First-principles data

| Crystal | Space group | System | Theory | Result | expt. |
|---|---|---|---|---|---|
| W$_{3}$Ta$_{2}$Nb | Cmm2, #35 | - | PET-OMAD-S (machine-learned potential) | lowest optical phonon at the zone centre (negative if imaginary) 47.20 cm⁻¹ | - |
| In$_{4}$NP$_{3}$ | P3m1, #156 | - | GFN1-xTB (tight binding) | volume 24 Å³ per atom | - |
| ZrS2 | C2/m | - | evGW0@PBEsol | theoretical band gap 1.8 eV | ZrS2 (P-3m1): band gap 1.82 eV |
| NbPdZn2 | P4/mmm | - | r2SCAN+SOC | volume 15 Å³ per atom | - |
| TiNbMoCu | F-43m | -1% biaxial strain in the (001) plane | r²SCAN | density 8.079 g/cm³; mean distance to the nearest neighbour 2.717 Å; shortest distance from Nb to its first shell of neighbours 2.717 Å; longest distance from Nb to its first shell of neighbours 2.717 Å; strain normal to the (001) plane 1.424 % | - |
| HfPt2Si2 | I4/mmm | - | HSE06 | formation energy -0.9 eV per atom | - |
| Mn$_{2}$YSi$_{2}$ | I4/mmm, #139 | - | HSE06 | density of states within about 0.2 eV of the Fermi level 0.243 states/eV per atom; spin polarisation near the Fermi level -28.56 %; largest spin moment on one atom 4.068 μB | ordered moment 2.4 μB (for Mn, 80 K, neutron powder diffraction) |
| LuNi$_{2}$B$_{2}$C (lutetium nickel borocarbide) | I4/mmm, #139 | +0.5% uniaxial strain along [001] | PBEsol | resistivity from phonons at 300 K (in the basal plane) 39.13 μΩ cm; resistivity from phonons at 300 K (along c) 39.62 μΩ cm; electron-phonon coupling constant λ 0.953; electrons' mean free path at 300 K 3.218 nm | unstrained LuNi2B2C (I4/mmm): resistivity 46.8 μΩ cm (single crystal, in the basal plane, 295 K, in-plane resistivity), resistivity 36 μΩ cm (single crystal, 300 K, dc transport), electron–phonon coupling constant 1.14 (single crystal, by McMillan's formula, from Tc and the Debye temperature) |
| Ni$_{2}$RhLu$_{3}$ | P4/mmm, #123 | - | PBEsol | elastic constant C33 167.1 GPa; elastic constant C44 52.15 GPa; Poisson's ratio (Hill average) 0.322; longitudinal speed of sound in a polycrystal 3.881 km/s; transverse speed of sound in a polycrystal 1.988 km/s; elastic Debye temperature 255.3 K | - |
| Ni$_{5}$Ta | F$\bar{4}$3m, #216 | - | SevenNet-0 (machine-learned potential) | bulk modulus 217 GPa | - |
| SnPbSe$_{2}$ | P4/mmm, #123 | -0.8% biaxial strain in the (001) plane | r²SCAN | volume 28 Å³ per atom | - |
| YAsO$_{3}$ | R3m, #160 | on the lattice of InAsO3 | r²SCAN | mean distance to the nearest neighbour 1.842 Å; mean distance from the Y site to its 6 nearest neighbours 2.205 Å | - |